Computed values

Compound  Space group  System  Theory  Remark  Result  experimental value
monoclinic barium bismuth oxide  C2/m  -  PBEsol  -  average volume per atom 16.4 Å³/atom  volume = 16.42 Å³/atom (diffraction)
Ni4Ag3In3  P2/m  -  r2SCAN  -  average Ag-site bond length (first coordination sphere) 2.803 Å  -
Y5ScZn6  Immm  -  PET-MAD-S 1.6 (machine-learned potential)  without LO-TO splitting  highest phonon wavenumber at q = 0 (without LO–TO splitting) 184 cm⁻¹  -
FeCo3Pt3  Cm  -  HSE06  -  average DOS within approximately ±0.2 eV of the Fermi level 0.311 states/eV per atom; spin polarisation near the Fermi level -22.00 %; largest single-site spin moment (m_max) 3.414 μ_B  -
RaSrCaFeSe6  F-43m  -  r2SCAN+rVV10  -  magnetic moment 0.35 μB/atom  -
Ti2FeNi9  P4/mmm  -  r2SCAN  -  polycrystalline transverse sound velocity 3.606 km/s; θ_D from the mean sound velocity 534.3 K  -
PbMg2SeTe2  Cm  with the lattice vectors of PbCd2SeTe2  r2SCANh  -  computed energy band gap 2.26 eV  -
hafnium(IV) telluride  P6_3/mmc  -  RPA@r2SCAN  -  formation enthalpy -0.80 eV atom⁻¹  -
C4H10N2S4  P2_1/c  -  HSE06+D3(BJ)  -  computed energy band gap 1.37 eV  -
Cu7Ag  Fm-3m  -  PET-OMAD-S (machine-learned potential)  -  formation enthalpy 0.06 eV atom⁻¹  -
krypton  Fm-3m  under 3 GPa pressure  PBEsol+D3  -  conduction-band effective mass 0.37 m₀  Kr (solid, Fm-3m) at ambient pressure: electron mass = 0.5 m_e (from Wannier series of methyl iodide impurity, impurity absorption spectra)
Hf4Si2AsS  P-6m2  -  MACE-MPA-0 (machine-learned potential)  -  bulk modulus K 114 GPa  -
Cd2NiC10N4O8H14Cl4  P-1  -  PET-OMat-S (machine-learned potential)  -  average volume per atom 12.9 Å³/atom  -
Ta2VO6  P4_2/mnm  (001)-plane biaxial strain: +3%  LDA  not the ground state  magnetic moment 0.33 μB/atom  -
Ca4PbBi2O2  Pmm2  -  LAK  -  computed minimum direct band gap 1.064 eV  -
In2SnI4  C2/m  -  PBEsol  doubtful  total (electronic + ionic) dielectric constant 20.4  -